First-principles data

Cr1 Li1 S2 [P-3m1] by r²SCAN => volume per atom 16 Å³ per atom [lab value: volume 15.57 Å³/atom (diffraction)]
Eu1 O6 Sb1 Sr2 [Fm-3m] by r²SCAN => ρ_calc 6.12 g/cm³, E_hull (compound itself excluded from the hull) 68 meV atom⁻¹, energy of cohesion 5.20 eV/atom [lab value: Eu1 O6 Sb1 Sr2 (tetragonal): density 6.3 g/cm³]
F3 Rb1 V1 [P6₃/mmc] by r2SCAN+rVV10 => ρ_calc 4.11 g/cm³, E_hull (compound itself excluded from the hull) 87 meV atom⁻¹, energy of cohesion 4.73 eV/atom
Al1 Cu2 In1 S4 [I-42m] by HSE06 => E_f -0.8 eV/atom